Computed values

At the DFT (r2SCAN) level, a (11-1)-oriented surface of Sr8BiZr7O24 in P-1 shows a surface energy of 1.21 J/m².
According to band alignment (HSE06, as a correction to r²SCAN), the (100) surface of MgAl2O4 spinel in Fd-3m has a barrier for electrons from GaN by HSE06 of 3.00 eV, a barrier for holes from GaN by HSE06 of 1.01 eV and a limiting barrier from GaN by HSE06 at the most stable face of 1.01 eV.
At the the study of doping limits (r²SCAN, against HSE06's band edges) level, TiSnO4 in Cmmm shows a n-type doping limit below the conduction-band bottom of -0.31 eV, a p-type doping limit above the valence-band top of 1.10 eV and a lower doping limit of -0.31 eV.
At the hybrid DFT (HSE06) level, Al4SiC4 in Pnma shows a volume of 11.1 Å³ per atom. Experiment gives Al4SiC4 (P63mc) a volume of 11.20 Å³/atom (298 K, diffraction).